crystal & symmetry & case & theory & remark & result & measured \\
\hline
Rh$_3$Sn intermetallic & P6$_3$/mmc, No. 194 & in the unit cell of Ni$_3$Sn & PBEsol+DMFT & - & maximum dynamically screened moment of a d shell in the paramagnetic state 0.059 μ_B; max. instantaneous d moment 1.191 μ_B; quasiparticle mass renormalisation 1.117 & - \\
Mg2CdZnTe4 & P-4m2 & - & PBEsol & - & C$_{13}$ 34.38 GPa; C$_{33}$ 53.58 GPa; C$_{44}$ 18.57 GPa; Poisson's ratio (Voigt–Reuss–Hill average) 0.343; polycrystalline longitudinal elastic wave velocity v$_l$ 3.530 km s⁻¹; transverse elastic wave velocity in the polycrystal 1.725 km s⁻¹ & - \\
strontium silver lithium germanide SrAgLiGe$_2$ & I-4m2, No. 119 & - & PET-OMat-S (machine-learned potential) & - & E$_f$ -0.4 eV/atom & - \\
magnesium mercury zinc selenide Mg$_2$HgZn$_5$Se$_8$ & P3m1, No. 156 & +3% [11-20] uniaxial strain, lateral dimensions fixed & HSE06 & - & lowest q = 0 optical phonon frequency ν$_{opt}$ (minus sign if imaginary) 19.31 cm^-1 & - \\
gold zinc tin sulfide Au$_2$ZnSnS$_4$ & I-42m, No. 121 & in the unit cell of Ag$_2$ZnSnS$_4$ & PBEsol & without LO-TO splitting & highest Γ-point phonon frequency 314 cm^-1 & - \\
cerium zirconium palladium antimonide CeZrPd$_2$Sb$_2$ & C2/m, No. 12 & +3% axial strain in the [11-20] direction & SevenNet-l3i5 (machine-learned potential) & - & mean atomic volume 22 Å^3/atom & - \\
Zn$_6$Se$_5$S & P31m, No. 157 & - & HSE06 & - & calculated bandgap 2.6 eV & - \\
Ti3AuN & P63/mmc & - & SCAN+rVV10 & - & E$_f$ -1.2 eV/atom & - \\
zirconium sulfide Zr$_2$S & P6$_3$/mmc, No. 194 & +1.5% axial strain in the [0001] direction & GFN1-xTB (tight binding) & - & mean atomic volume 25 Å^3/atom & - \\
LiAg$_2$SbS$_4$ & I-4, No. 82 & - & PET-OMat-S (machine-learned potential) & without LO-TO splitting & highest Γ-point phonon frequency 340 cm^-1 & - \\
Cd$_7$S$_2$Se$_2$Te$_3$ & R3m, No. 160 & - & Stillinger-Weber (force field) & - & lowest q = 0 optical phonon frequency ν$_{opt}$ (minus sign if imaginary) 26.21 cm^-1 & - \\
ScAu$_2$Cd intermetallic & Fm-3m, No. 225 & - & HSE12s & - & calculated bandgap 0.0 eV & - \\
AlLa$_2$ intermetallic & P4/mmm, No. 123 & - & HSE06 & - & mean atomic volume 31 Å^3/atom & - \\
Sr$_2$Mg$_2$SiGe & P4mm, No. 99 & -0.75% axial strain in the [110] direction & optB88-vdW & - & calculated bandgap 0.0 eV & - \\
magnesium tin bromide MgSnBr$_6$ & R-3, No. 148 & +1.5% equibiaxial strain in (0001) & r2SCAN & - & calculated bandgap 1.6 eV & - \\
silver lithium aluminum selenide AgLiAl$_2$Se$_4$ & I-4, No. 82 & - & PBEsol & - & electron band mass 0.18 mₑ & - \\
ZnSiAs$_2$ & R3m, No. 160 & under 6 GPa pressure & r2SCAN & - & calculated bandgap 0.0 eV & ZnSiAs2 (chalcopyrite, I-42d) at ambient pressure: band gap 1.7 eV (298 K) \\
BaSrHfPtO$_6$ & Cm, No. 8 & - & r2SCAN+D3(BJ)-ATM & doubtful & hole effective mass m$_h$* harmonically averaged over directions 2.132 mₑ & - \\
zinc zirconium nitride ZnZrN$_2$ & I-42d, No. 122 & - & r2SCAN & - & lowest q = 0 optical phonon frequency ν$_{opt}$ (minus sign if imaginary) 148.1 cm^-1; mean κ$_{lat}$ (T = 300 K) 19.82 W/mK; lattice contribution to the thermal conductivity normal to the c axis at 300 K 19.18 W/mK; lattice thermal conductivity in the c direction at 300 K 21.11 W/mK; mean κ$_{lat}$ of the monoisotopic crystal at T = 300 K 20.86 W/mK & - \\
LaCaNiCu intermetallic & Amm2, No. 38 & - & PET-OMat-S (machine-learned potential) & - & E$_f$ -0.2 eV/atom & - \\
K2HgSnSe4 & I-42m & -1.5% biaxial strain in the (001) plane & HSE06 & - & mean atomic volume 29 Å^3/atom & unstrained K2HgSnSe4 (I-42m): volume 28.27 Å³/atom (diffraction) \\
calcium ruthenium antimonide CaRu$_2$Sb$_2$ & I4/mmm, No. 139 & - & PBEsol & - & E$_f$ -0.4 eV/atom & - \\
Sr4Zn & Pm-3m & - & PBEsol & - & product of resistivity and electron mean free path, averaged over directions 21.23 10⁻¹⁶ Ω m²; Poisson's ratio (Voigt–Reuss–Hill average) 0.363; polycrystalline longitudinal elastic wave velocity v$_l$ 2.741 km s⁻¹; transverse elastic wave velocity in the polycrystal 1.271 km s⁻¹; Debye temperature (elastic) 118.1 K & - \\
tungsten niobium boride W$_2$NbB$_2$ & P4/mbm, No. 127 & - & MS1 & - & near-Fermi-level density of states (DOS, window half-width ≈ 0.2 eV) 0.485 states/eV per atom & - \\
Ba4Y3LuO10 & Cm & - & MACE-MPA-0 (machine-learned potential) & - & E$_f$ -3.2 eV/atom & - \\
LaPbO$_2$Cl & I4mm, No. 107 & - & r2SCAN & - & electron band mass 0.52 mₑ & - \\
Ir$_2$SnPb$_3$ intermetallic & Pn-3m, No. 224 & +1.5% shear deformation between [001] and [110] & HSE06 & doubtful: the cell may not be fully relaxed & strain energy per atom -0.508 meV per atom; shearing stress 0.012 GPa & - \\
cadmium beryllium telluride Cd$_4$BeTe$_5$ & Imm2, No. 44 & - & r2SCAN & - & volumetric mass density 5.624 g cm⁻³; average nearest-neighbor distance 2.685 Å; lattice parameter a 4.480 Å; b lattice parameter 22.59 Å; c 6.400 Å; average Be-site bond length (4 nearest neighbors) 2.521 Å & - \\
SnReS4 & R3m & - & optB88-vdW & - & E$_f$ -0.4 eV/atom & - \\
InPS2Se2 & P1 & - & PBEsol & - & Debye temperature (elastic) 192.5 K & - \\
RhPdZnAl intermetallic & P4mm, No. 99 & under 12 GPa pressure & LDA & - & lowest q = 0 optical phonon frequency ν$_{opt}$ (minus sign if imaginary) 145.6 cm^-1 & - \\
HfCu$_2$Zn intermetallic & P4/mmm, No. 123 & in the unit cell of HfIr$_2$Zn & r2SCAN & - & near-Fermi-level density of states (DOS, window half-width ≈ 0.2 eV) 0.790 states/eV per atom; directionally averaged bare plasma frequency 5.820 eV; Drude plasma frequency for light polarized in the basal plane 5.062 eV; c-axis Drude plasma frequency 7.096 eV; product of resistivity and electron mean free path, averaged over directions 7.912 10⁻¹⁶ Ω m²; ρλ perpendicular to the c-axis 9.381 10⁻¹⁶ Ω m² & - \\